Calculated properties

Task: estimate the PET-OMAD-S (machine-learned potential) result for cubic STO (-1.6% uniaxial strain along [111]).
Answer: lowest optical phonon frequency at Γ (imaginary shown as negative) -50.14 1/cm

Task: estimate the PET-OMAD-S (machine-learned potential) result for C₂NbTa (P6̄m2).
Answer: lowest optical phonon frequency at Γ (imaginary shown as negative) 148.7 1/cm

Q: What does SevenNet-l3i5 (machine-learned potential) give for HfO₅W (Pmn2₁)?
A: The lowest optical phonon frequency at Γ (imaginary shown as negative) is -32.41 1/cm.

Q: What does SevenNet-0 (machine-learned potential) give for CrNSiW (Pmm2) (remark: doubtful: it relaxed to a cell whose proportions differ from the given one's by over 8%)?
A: The lowest optical phonon frequency at Γ (imaginary shown as negative) is 84.97 1/cm.

Q: What does MACE-MPA-0 (machine-learned potential) give for BGaPSb (Pmm2)?
A: The lowest optical phonon frequency at Γ (imaginary shown as negative) is 82.21 1/cm.

Q: What does DFT (PBE) give for zinc-blende CdS (F-43m) (+2% uniaxial strain along [111])?
A: The lowest optical phonon frequency at Γ (imaginary shown as negative) is 212.6 1/cm.

Task: estimate the DFT (PBEsol) result for Sn4Ge9Si3 (P3m1).
Answer: lowest optical phonon frequency at Γ (imaginary shown as negative) 27.14 1/cm

Q: What does DFT (PBE) give for CdZnO2 (P3m1) (+2.25% biaxial strain in the (0001) plane, other dimensions held)?
A: The lowest optical phonon frequency at Γ (imaginary shown as negative) is 72.85 1/cm.

Q: What does SevenNet-0 (machine-learned potential) give for O₆Pb₂SnTi (Pmm2)?
A: The lowest optical phonon frequency at Γ (imaginary shown as negative) is 47.63 1/cm.

Q: What does PET-OMAD-S+D3(BJ) (machine-learned potential) give for AlBaHSi (P3m1) (+1% biaxial strain in the (10-10) plane)?
A: The lowest optical phonon frequency at Γ (imaginary shown as negative) is 148.8 1/cm.

Q: What does DFT (r2SCAN) give for AlIn₃P₂Sb₂ (Amm2)?
A: The lowest optical phonon frequency at Γ (imaginary shown as negative) is 40.93 1/cm.

Q: What does DFT (PBE) give for InGa3Al2N6 (P-4m2)?
A: The lowest optical phonon frequency at Γ (imaginary shown as negative) is 91.96 1/cm.

Task: estimate the PET-MAD-S 1.6 (machine-learned potential) result for GeNb₂Si₇Ti₆ (Pmmm).
Answer: lowest optical phonon frequency at Γ (imaginary shown as negative) -76.58 1/cm

Q: What does PBE+D3(BJ) give for cinnabar-type HgSe (P3221)?
A: The lowest optical phonon frequency at Γ (imaginary shown as negative) is 29.02 1/cm.

Task: estimate the DFT (PBE) result for hexagonal lanthana (P3̄m1) (-0.5% biaxial strain in the (0001) plane).
Answer: lowest optical phonon frequency at Γ (imaginary shown as negative) 97.64 1/cm and mean electronic dielectric constant ε∞ 4.747
In the lab, unstrained La2O3 (P-3m1) shows an electronic permittivity of 4 (refractive index squared).

Task: estimate the PBE+D3(BJ) result for indium monotelluride (P6₃/mmc) (+1.5% uniaxial strain along [11-20]).
Answer: lowest optical phonon frequency at Γ (imaginary shown as negative) 16.51 1/cm

Q: What does DFT (PBEsol) give for Ge2Si (I-4m2) (+2% biaxial strain in the (001) plane, other dimensions held)?
A: The lowest optical phonon frequency at Γ (imaginary shown as negative) is 81.61 1/cm.

Q: What does DFT (r2SCAN) give for a sheet of TaTe2?
A: The lowest optical phonon frequency at Γ (imaginary shown as negative) is 97.99 1/cm.

Q: What does WC give for CuAu-type copper indium diselenide?
A: The lowest optical phonon frequency at Γ (imaginary shown as negative) is 49.35 1/cm.

Task: estimate the MACE-MPA-0 (machine-learned potential) result for TiFe3B4 (Pm).
Answer: lowest optical phonon frequency at Γ (imaginary shown as negative) 142.3 1/cm

Task: estimate the DFT (PBE) result for Si₃Sn (R3m) (on the lattice of GeSi3).
Answer: lowest optical phonon frequency at Γ (imaginary shown as negative) 49.14 1/cm

Task: estimate the DFT (PBEsol) result for BGaP₂ (P4̄m2) (on the lattice of InBP2).
Answer: lowest optical phonon frequency at Γ (imaginary shown as negative) 172.8 1/cm

Task: estimate the DFT (r2SCAN) result for Bi₂NbTa (Imm2).
Answer: lowest optical phonon frequency at Γ (imaginary shown as negative) 79.01 1/cm

Q: What does DFT (PBEsol) give for tetragonal perovskite BTO (+1.8% shear strain between [110] and [001]) (remark: doubtful: the cells may differ in a second way, such as a distortion that only some of them made, so their differences needn't come from the stated change)?
A: The lowest optical phonon frequency at Γ (imaginary shown as negative) is 166.9 1/cm, the mean electronic dielectric constant ε∞ is 5.977 and the directionally averaged long-wavelength refractive index is 2.445.
As measured, unstrained BaTiO3 (perovskite, P4mm) has a refractive index of 2.4. As measured, unstrained BaTiO3 (tetragonal perovskite, P4mm) has an electronic permittivity of 5.3 (single crystal, ellipsometry).